First-principles data

- calcite-type vanadium(III) borate: HSE average volume per atom 8.9 Å3/atom; vs measured: volume 8.64 Å³/atom (diffraction)
- BaGd2CuO5 in Pnma: LDA average volume per atom 13.3 Å3/atom; vs measured: volume 14.16 Å³/atom (diffraction)
- Sr$_{2}$CdGe$_{2}$OS$_{6}$ in #113: BEEF-vdW average volume per atom 25.3 Å3/atom
- orthorhombic ZnSiN2 in Pna21: AM05 average volume per atom 10.3 Å3/atom
- LiSrBO$_{3}$ in #14: MS2 average volume per atom 11.7 Å3/atom; vs measured: volume 11.64 Å³/atom (diffraction)
- lead bromide fluoride in #129: SCAN average volume per atom 22.3 Å3/atom; vs measured: volume 22.10 Å³/atom (diffraction)
- orthorhombic iron ditelluride: HSEsol average volume per atom 20.4 Å3/atom; vs measured: volume 21.44 Å³/atom (diffraction)
- antiferroelectric potassium cyanide: revPBE average volume per atom 25.6 Å3/atom
- KSb in #14: r²SCAN average volume per atom 38.5 Å3/atom; vs measured: volume 37.39 Å³/atom (diffraction)
- spinel MnV$_{2}$O$_{4}$: LDA average volume per atom 9.7 Å3/atom; vs measured: volume 11.04 Å³/atom (diffraction)
- calcium boride in #221: rVV10 average volume per atom 10.2 Å3/atom; vs measured: volume 10.21 Å³/atom (diffraction)
- KOs$_{2}$O$_{6}$ in #227: PBE0 average volume per atom 14.2 Å3/atom; vs measured: volume 14.25 Å³/atom (diffraction)